Within HSE06, trigonal YSnSbO6 (P321) is found to have a computed smallest direct gap of 4.67 eV, a computed band gap with SOC of 4.59 eV, a density of 6.16 g/cm^3 and an energy relative to competing phases of -5 meV atom⁻¹.
rhombohedral Ba2BiI (R-3m) was studied in HSE06, where its computed smallest direct gap equals 1.47 eV.
Within HSE06, chalcopyrite zinc germanium diarsenide is found to have a computed smallest direct gap of 1.12 eV. In experiments on it, the band gap is 1.15 eV (chalcopyrite, 300 K).
orthorhombic K3Ag2Cl5 (Imm2) was studied in HSE06, where its computed smallest direct gap equals 4.10 eV.
Within HSE06, monoclinic Cs2SnSe3 (C2/m) is found to have a computed smallest direct gap of 2.80 eV.
Within HSE06, rhombohedral MgAl2Te4 (R-3m) is found to have a computed smallest direct gap of 1.46 eV.
monoclinic CaI3(SCN) (P21) was studied in HSE06, where its computed smallest direct gap equals 2.05 eV.
orthorhombic potassium vanadium trioxide (KVO3) (Pbcm) was studied in HSE06, where its computed smallest direct gap equals 4.65 eV. In the lab, KVO3 (Pbcm) shows a band gap of 3.1 eV (powder, 295 K, diffuse reflectance).
Within HSE06, orthorhombic lithium monoarsenide (LiAs) (P212121) is found to have a computed smallest direct gap of 1.52 eV.
Within r2SCAN, α-sodium aluminum dioxide (R-3m) is found to have a computed smallest direct gap of 5.84 eV.
Within HSE06, Ta2O5 (C2) is found to have a computed smallest direct gap of 4.42 eV. Experiment gives Ta2O5 (Amm2) a band gap of 4.0 eV (powder, diffuse reflectance).
InAlSiO4 (P63) was studied in r²SCANh, where its computed smallest direct gap equals 2.84 eV and its density equals 3.34 g/cm^3.
LiAg2IBr2 (I-4m2) was studied in r²SCAN+rVV10, where its computed smallest direct gap equals 2.19 eV.
monoclinic Ga(NH2)F2 (C2/m) was studied in HSE06+D3, where its computed smallest direct gap equals 6.71 eV, its density equals 3.26 g/cm^3 and its energy relative to competing phases equals 38 meV atom⁻¹.
tetragonal Zn2SCl2 (I-4m2) was studied in HSE06, where its computed smallest direct gap equals 4.45 eV.
rhombohedral La2CSe (R-3m) was studied in HSE06, where its computed smallest direct gap equals 0.37 eV.